With SevenNet-0 (machine-learned potential), we obtain for MgCuO2 in P3m1 a formation energy from the elements of -1.54 eV per atom.
With PET-OMAD-S (machine-learned potential), we obtain for 6H-ZnS in P63mc (-4.5% uniaxial strain along [0001], other dimensions held) an energy relative to the unstrained structure of 18.07 meV atom⁻¹ and a stress along the uniaxial loading direction (positive for tension) of -6.793 GPa.
Calculations on Zr2Mo5CrN8 in P2/m, no. 10 (external pressure of 6 GPa) with vdW-DF2 yield an atomic volume of 10.9 Å^3/atom.
With GGA-PBE, we obtain for HfZr2Ni3Al3 in Amm2, no. 38 a mean density of states in a window of roughly ±0.2 eV centred on E_F of 0.449 states/eV per atom.
With GGA-PBE, we obtain for wurtzite CdSe in P63mc a Hill shear modulus of 14.68 GPa, a Young's modulus (Voigt–Reuss–Hill average) of 39.70 GPa, an elastic modulus C11 of 65.46 GPa, an elastic modulus C12 of 37.40 GPa and an elastic modulus C13 of 30.76 GPa. In the lab, it shows a shear modulus of 15.3 GPa, a Young's modulus of 42 GPa, a C11 of 74.1 GPa, a C12 of 45.2 GPa and a C13 of 39.3 GPa (hexagonal, single crystal, constant electric field).
With GFN1-xTB (tight binding), we obtain for IrRu3O8 in Cmmm, no. 65 (remark: without LO-TO splitting) a highest optical phonon frequency at Γ of 562 1/cm.
Calculations on TiTaSi2 in P-6m2, no. 187 ([11-20], [0001] shear strain component = +3.38%) with rev-vdW-DF2 yield a mean density of states in a window of roughly ±0.2 eV centred on E_F of 0.449 states/eV per atom, a mean carrier speed at the Fermi energy of 6.195 10⁵ m/s, an energy relative to the unstrained structure of 6.347 meV atom⁻¹ and a tangential stress of 3.867 GPa.
Calculations on alpha-cristobalite SiO2 in P41212 with HSE06@PBE yield a calculated band gap E_g of 7.41 eV. In experiments on SiO2 (phase not stated), the band gap is 9.0 eV (indirect).